Calculations on chromium aluminum carbide MAX phase (P6₃/mmc) with vdW-DF3-opt2 yield a longitudinal speed of sound of 8.20 km/s, a transverse speed of sound of 5.01 km/s and a Debye temperature of 741 K. Measurements on it find a longitudinal speed of sound of 7.215 km/s (polycrystal, ultrasonic speeds of sound), a transverse speed of sound of 4770 m/s (211 MAX phase) and a Debye temperature of 648 K (211 MAX phase, calorimetric). With r²SCAN+D3, we obtain for chromium(II) orthosilicate (Fddd) (remark: D3 may have made this false) a volume of 10.7 Å³ per atom. As measured, it has a volume of 10.89 Å³/atom (diffraction). Calculations on barium manganite (P6₃mc) with r²SCAN+D4 (remark: with HSE06's ε∞) yield a highest phonon at Γ with LO-TO splitting of 698 cm⁻¹. With RPBE, we obtain for nickel orthosilicate spinel an isotropic shear modulus of 82.4 GPa, an isotropic Young's modulus of 214 GPa, an isotropic Poisson's ratio of 0.301, an elastic constant C11 of 290 GPa, an elastic constant C12 of 125 GPa and an elastic constant C13 of 125 GPa. Experiment gives Ni2SiO4 (Fd-3m) a shear modulus of 106 GPa (spinel, single crystal, 298 K), a C11 of 366 GPa (single crystal, 293 K, Brillouin spectroscopy) and a C12 of 155 GPa (spinel, single crystal, 298 K). Experiment gives Ni2SiO4 (olivine, Pnma) a Poisson's ratio of 0.29 (single crystal, 298 K, Hill average of single-crystal constants, Brillouin scattering). Calculations on Tb₄GaSbS₉ (Aea2) with vdW-DF3-opt2 yield a volume of 21.6 Å³ per atom. Experimentally, Tb4GaSbS9 (Aea2) has a volume of 21.94 Å³/atom (293 K, diffraction). With revPBE+D3, we obtain for CrAs (Pnma) a spin moment of Cr of 1.86 μB and a spin moment of As of 0.01 μB. In experiments on it, the ordered moment is 1.7 μB (MnP type, for Cr). Calculations on beryllium (P6₃/mmc) with r²SCANh yield an isotropic shear modulus of 166 GPa, an isotropic Young's modulus of 346 GPa, an isotropic Poisson's ratio of 0.0392, an elastic constant C11 of 320 GPa, an elastic constant C12 of 34.9 GPa and an elastic constant C13 of 2.3 GPa. In experiments on it, the shear modulus is 147 GPa, the Young's modulus is 293 GPa (hcp), the Poisson's ratio is 0.05 (hexagonal), the C11 is 292.3 GPa (single crystal, 298 K, adiabatic), the C12 is 26.7 GPa (hcp, single crystal, 298 K) and the C13 is 14 GPa (hcp, single crystal, 298 K). With HSE06+D3, we obtain for MgIn2S4 (Imma) a lattice constant a of 7.559 Å, a lattice constant b of 7.475 Å and a lattice constant c of 10.578 Å. Calculations on CrB-type YSi (Cmcm) with MACE-MPA-0 (a learned potential that was trained on PBE), at its own relaxed structure and not DFT's yield a formation energy of -0.85 eV per atom. Experiment gives it a formation enthalpy of -135 kJ/mol (298 K). With r²SCAN, we obtain for inverse spinel nickel ferrite (Imma) (remark: the highest polar mode's) a TO phonon at Γ of 664 cm⁻¹. With DD-RSH-CAM with spin-orbit coupling, we obtain for Bi₂Hg₃S₂Cl₈ (C2/m) (structure from r2SCAN with the rVV10 vdW correction) a theoretical band gap of 4.22 eV. When it is measured, the band gap is 3.26 eV (optical measurement). Calculations on BiSbTeSe2 (R3m) with BLYP (remark: it relaxed far from the starting structure) yield an electronic permittivity of 11.1. Experimentally, BiSbTeSe2 (alloy, R-3m) has an electronic permittivity of 35 (in the basal plane, infrared reflectance and interference fringes). With HSE06+D3, we obtain for LiNb3O8 (P21/c) a formation energy of -2.69 eV per atom. With optB88-vdW, we obtain for trinickel silicide (Pm3̄m) a bulk modulus of 210 GPa. Calculations on magnesium antimonide (P3̄m1) (structure from r2SCAN with the rVV10 vdW correction) with G₀W₀@PBE yield a theoretical least direct gap of 1.81 eV. With PBE, we obtain for AlB2-type thorium disilicide a lattice constant a of 4.129 Å and a lattice constant c of 4.161 Å. Experiment gives it a = 4.136, c = 4.126 Å (hexagonal).